Task: estimate the PBEsol result for Hf2TiNbN4 (Pmmm) (-2% biaxial strain in the (100) plane).
Answer: calculated band gap Eg 0.00 eV

Task: estimate the HSE06 result for a sheet of VSe2 (+1% in-plane biaxial strain) (remark: not the ground state).
Answer: calculated band gap Eg 0.00 eV

Q: What does HSE06@PBE give for trigonal GeSi5C6 (No. 156)?
A: The calculated band gap Eg is 2.65 eV.

Q: What does PBE0@PBE give for HfWO5 (Pmn21) (-1% biaxial strain in the (010) plane)?
A: The calculated band gap Eg is 3.05 eV.

Task: estimate the PBE result for monoclinic Ag3Cu3Sn2 (No. 6) ((001)-plane biaxial strain: +2%, cell clamped out of plane).
Answer: calculated band gap Eg 0.00 eV

Q: What does optB88-vdW give for monoclinic InAlSb2 (No. 8) (biaxially strained by +1.5% in the (010) plane)?
A: The calculated band gap Eg is 0.25 eV.

Measurements on BaSe (Fm-3m) at ambient pressure find a band gap of 3.58 eV.
Task: estimate the GW (G0W0 from PBE) result for rock-salt BaSe (P = 1.5 GPa).
Answer: calculated band gap Eg 2.90 eV

Q: What does HSE03 give for a sheet of ZnSc2S4?
A: The calculated band gap Eg is 0.00 eV.